DFT results

According to rev-vdW-DF2, a freestanding sheet of NbWTe4 has a density of states within about 0.2 eV of the Fermi level of 0.703 states/eV per atom and a mean in-plane Young's modulus of the sheet of 68.84 N/m.
Measurements on unstrained BaTiO3 (P4mm) find a volume of 12.86 Å³/atom (diffraction). At the PBEsol level, tetragonal BaTiO3 (space group P4mm) (-0.75% biaxial strain in the (100) plane) shows a volume of 13 Å³ per atom.
In experiments on Si3N4 (Fd-3m), the formation enthalpy is -776 kJ/mol (powder, oxide melt drop solution calorimetry). According to r²SCAN, γ-silicon nitride (remark: doubtful: it includes the strain energy of another functional's geometry) has a formation energy of -1.2 eV per atom.
At the GLLB-SC level, Hf3Si3N8 (space group Pm) (on the lattice of Ge3Si3N8) shows a hole mass (harmonic mean over directions) of 0.872 m_e.
At the PBE+D3(BJ) level, GeSi2N4 (space group P2_1/m) (-1% uniaxial strain along [010]) shows a calculated smallest direct gap of 4.057 eV.
According to AM05, cristobalite-type BPO4 (space group I-4) (+2.25% biaxial strain in the (001) plane) (remark: without LO-TO splitting) has a highest zone-center phonon of 1117 cm⁻¹.
At the PET-MAD-S 1.6 (machine-learned potential) level, VTaHfC3 (space group C2/c) shows a bulk modulus of 240 GPa.
According to PBEsol, YInGeMoS8 (space group I-4m2) (remark: doubtful) has a density of states within about 0.4 eV of the Fermi level of 0.265 states/eV per atom.
As measured, FePt3 (Pm-3m) has an ordered moment of 3.3 μB (for Fe, neutron diffraction). At the PBEsol level, L12 FePt3 (space group Pm-3m) (remark: not the ground state) shows a density of states within about 0.2 eV of the Fermi level of 1.196 states/eV per atom, a mean Fermi velocity of 2.892 10⁵ m/s, a spin polarisation near the Fermi level of -44.11 % and a largest spin moment on one atom of 3.143 μB.
According to PBEsol, MoTi7N8 (space group P2/m) has a density of states within about 0.4 eV of the Fermi level of 0.419 states/eV per atom.
According to PET-MAD-S 1.6+D3(BJ) (machine-learned potential), SnCdO2 (space group P2_1/m) (at 2 GPa) has a volume of 16 Å³ per atom.
According to PBE, Ba2SrTi3O9 (space group P3m1) (-1.5% biaxial strain in the (001) plane) (remark: doubtful: the cells may differ in a second way, such as a distortion that only some of them made, so their differences needn't come from the stated change) has a lattice constant c of 7.005 Å, a density of 5.620 g/cm³, a mean distance to the nearest neighbour of 2.059 Å, a shortest distance from Sr to its first shell of neighbours of 2.691 Å, a longest distance from Sr to its first shell of neighbours of 2.951 Å and a strain normal to the (001) plane of -0.119 %.
At the PBEsol level, ScNbO4 (space group P-4m2) (at 6 GPa) shows a volume of 10 Å³ per atom.
At the PBE level, Cd2Zn3O5 (space group R3m) (+3% biaxial strain in the (10-10) plane) shows a lattice constant c of 43.87 Å, a density of 5.753 g/cm³, a mean distance to the nearest neighbour of 2.050 Å, a shortest distance from O to its first shell of neighbours of 1.991 Å, a longest distance from O to its first shell of neighbours of 2.263 Å and a strain normal to the (10-10) plane of -3.509 %.
At the PBE level, PbGe5 (space group C2/m) (+3% uniaxial strain along [100]) (remark: doubtful) shows an energy relative to the unstrained cell of 5.401 meV/atom.
At the SevenNet-l3i5 (machine-learned potential) level, ordered Ga0.5Al1.5S3 (space group R-3) shows a lowest optical phonon at the zone centre (negative if imaginary) of 101.8 cm⁻¹.
According to PBE+D3(BJ), LiAlH4 (space group I41/a) has a lowest optical phonon at the zone centre (negative if imaginary) of 146.1 cm⁻¹.
According to PET-OMat-S (machine-learned potential), zinc-blende silicon carbide (+3% biaxial strain in the (001) plane, other dimensions held) has an energy relative to the unstrained cell of 27.45 meV/atom and a mean in-plane stress, positive in tension of 13.14 GPa.
At the PBE level, Li3GeC2 (space group Imm2) (on the lattice of Li3SiC2) shows a calculated smallest direct gap of 1.071 eV.
At the PET-MAD-S 1.6 (machine-learned potential) level, ordered Cd0.25Zn0.75S (space group P3m1) (remark: without LO-TO splitting) shows a highest zone-center phonon of 340 cm⁻¹.
According to SevenNet-0 (machine-learned potential), PbZrBa2O6 (space group P4/mmm) has a volume of 16 Å³ per atom.
At the MS2 level, Al2Sc5N7 (space group C2/m) (remark: doubtful) shows an electron effective mass of 0.32 electron masses.
At the PBEsol level, SnNiAg2 (space group Pmm2) shows a volume of 16 Å³ per atom.
At the AM05 level, Mo2W3Ta (space group Amm2) shows a density of states within about 0.2 eV of the Fermi level of 0.434 states/eV per atom.